Simulation summary

AgMgLi₂ (space group #47), (3+3) SL; PBE; mean atomic volume 18 Å3/atom
Sn2Ge2SeSTe2 (space group P4mm), 2 + 2 superlattice; PBEsol; mean atomic volume 26 Å3/atom
Al₂GaInP₄ (space group #6), (1+1) SL; GFN1-xTB (tight binding); mean atomic volume 23 Å3/atom
LiTaO3 (space group R-3c); r2SCAN; mean atomic volume 11 Å3/atom [measured: LiTaO3 (R3c): volume = 10.56 Å³/atom (diffraction)]
In₂AlGaAs₂Bi₂ (space group #25), (1+1) SL; PET-MAD-S 1.6 (machine-learned potential); mean atomic volume 30 Å3/atom
Ni₄PtPdCo₂ (space group #10), (2+2) SL; PET-OMat-S (machine-learned potential); mean atomic volume 12 Å3/atom
GaIn₃As₂P₂ (space group #160), (1+1) SL; PBEsol; mean atomic volume 25 Å3/atom
Co₂WMoTa₄ (space group #123), (1+1) SL; MACE-MPA-0 (machine-learned potential); mean atomic volume 16 Å3/atom